When MgSi2B12 (Pnma) is measured, the volume is 9.35 Å³/atom (diffraction). We ran r2SCAN on MgSi2B12 [#62] and found that its atomic volume is 9 Å^3/atom. When Ir7Ga8 [#221] is calculated with r2SCAN, the atomic volume is 14 Å^3/atom. When Rb2NaGdH6 [Fm-3m] is calculated with r2SCAN, the atomic volume is 19 Å^3/atom. When PbBiMn2AlO8 [#8] is calculated with r2SCAN+rVV10, the atomic volume is 12 Å^3/atom. We ran r2SCAN on Pd2Hg2Al [I4/mmm] and found that its atomic volume is 17 Å^3/atom. We ran r2SCAN on Fe2Pt [#65] and found that its atomic volume is 13 Å^3/atom. We ran r2SCAN on NaBa2Sr2SiS4 [#111] and found that its atomic volume is 30 Å^3/atom. When CsCuSe2 [#63] is calculated with r2SCAN+rVV10, the atomic volume is 38 Å^3/atom. We ran r2SCAN+rVV10 on Ta3MoS8 [#8] and found that its atomic volume is 19 Å^3/atom. When Ga4O5F2 [#12] is calculated with r2SCAN+rVV10, the atomic volume is 11 Å^3/atom. When Sc2Te [#129] is calculated with r2SCAN, the atomic volume is 23 Å^3/atom. We ran r2SCAN on Ti4Co7Si6 [Im-3m] and found that its atomic volume is 12 Å^3/atom. We ran r2SCAN on PbTeI6 [#163] and found that its atomic volume is 46 Å^3/atom. We ran r2SCAN on α-LiFeO2-type LiInO2 and found that its atomic volume is 11 Å^3/atom. We ran r2SCAN on Ga5V4O16(PO4)·H2O [#1] and found that its atomic volume is 16 Å^3/atom. When CdAl2GeAs4 [#121] is calculated with r2SCAN, the atomic volume is 24 Å^3/atom. We ran r2SCAN on CsRh10Al8Te2 [Amm2] and found that its atomic volume is 17 Å^3/atom. When La4SnSb2 [#122] is calculated with r2SCAN, the atomic volume is 33 Å^3/atom. When CaSiN2 (Pbca) is measured, the volume is 12.11 Å³/atom (150 K, diffraction). When CaSiN2 [#61] is calculated with r2SCAN, the atomic volume is 12 Å^3/atom. We ran r2SCAN on Na4CaWN4 [Cm] and found that its atomic volume is 17 Å^3/atom. When Mg2IrGe [P63/mmc] is calculated with r2SCAN, the atomic volume is 17 Å^3/atom. We ran r2SCAN on LaRuGe [#129] and found that its atomic volume is 22 Å^3/atom. We ran r2SCAN+rVV10 on Tl4ScIn3Se8 [#166] and found that its atomic volume is 27 Å^3/atom. We ran r2SCAN+rVV10 on La6PtBr10 [#2] and found that its atomic volume is 33 Å^3/atom.